Calculated properties

Ti6IrNi (space group No. 200) | DFT (PBEsol) | calculated band-gap energy: 0.00 eV
LaLu2NbO7 (space group No. 63) | HSE06 hybrid DFT | calculated band-gap energy: 4.42 eV
Sr2RuCuZn6 (space group C2/m), +3% biaxial strain in the (001) plane | BEEF-vdW | calculated band-gap energy: 0.00 eV
Hf2NbS3Te3 (space group No. 156) | rev-vdW-DF2 | calculated band-gap energy: 0.00 eV
ScAgSe2 (space group No. 12) | r2SCAN meta-GGA | calculated band-gap energy: 1.41 eV
Hg3Bi2S2Cl8 (space group C2/m) | PBE0@PBE | calculated band-gap energy: 4.73 eV [experiment: band gap 3.26 eV (optical measurement)]
W2V2CN3 (space group No. 65) | PBEsol+DMFT | calculated band-gap energy: 0.00 eV
ordered Cs0.5Na1.5S (space group No. 115) | HSE06 hybrid DFT | calculated band-gap energy: 2.57 eV
NiAu (space group No. 221), keeping the PdAu lattice | DFT-LDA | calculated band-gap energy: 0.00 eV
Ga5N3O3 (space group No. 25), keeping the Al5N3O3 lattice | GW (G0W0@r2SCAN) | calculated band-gap energy: 3.82 eV
Sr3AsClBr2 (space group No. 123), biaxial ε∥ = +1%, (001) plane | r2SCAN meta-GGA | calculated band-gap energy: 1.90 eV
ScFe2AlO6 (space group No. 123) | HSEsol | calculated band-gap energy: 0.00 eV
Fr3RbK2Bi2 (space group P3m1) | HSE06 hybrid DFT | calculated band-gap energy: 0.15 eV
magnesium selenide (space group No. 194) | HSE06 hybrid DFT | calculated band-gap energy: 2.90 eV [experiment: MgSe (zinc blende, F-43m): band gap 4.05 eV (300 K)]
C6H12Cl2HgN4O3 (space group No. 2) | DD-r2SCANH | calculated band-gap energy: 6.34 eV
ordered Cd0.75Hg0.25S0.5Se0.5 (space group No. 160), biaxial ε∥ = +1.6%, (11-20) plane | r2SCAN+rVV10 | calculated band-gap energy: 0.44 eV